Calculated properties

HSE06 predicts that Sr3Zn2O5 [Immm, orthorhombic] has a volume of 14.5 Å³ per atom.
SOGGA gives WAlS4 [Cmmm] a volume of 18.4 Å³ per atom.
vdW-DF-C09 predicts that K2MgCdAs2 [P-4m2, tetragonal] has a volume of 26.3 Å³ per atom.
HSEsol predicts that Ba4BiTe2Br [I4/mmm] has a volume of 41.9 Å³ per atom.
BLYP gives PtZn2Ga [P63/mmc, hexagonal] a volume of 17.4 Å³ per atom.
HISS gives ε-Ti2N [P42/mnm] a volume of 11.9 Å³ per atom. In the lab, it shows a volume of 12.37 Å³/atom (diffraction).
HSE06 predicts that Hf2GaC [R3m, rhombohedral] has a volume of 16.4 Å³ per atom.
HSE06 predicts that Ag2CdSiSe4 [I-42m, tetragonal] has a volume of 25.9 Å³ per atom.
PBEsol gives ScZnRhO4 [Imma] a volume of 11.2 Å³ per atom.
r²SCAN+D4 predicts that Sr2CuZnO4 [P4/mmm, tetragonal] (+2% biaxial strain in the (001) plane) has a volume of 16.2 Å³ per atom.
HISS gives CuGeSb [P213, cubic] a volume of 19.5 Å³ per atom.
r²SCAN+SOC gives BaLa2Cd [P4mm, tetragonal] a volume of 38.4 Å³ per atom.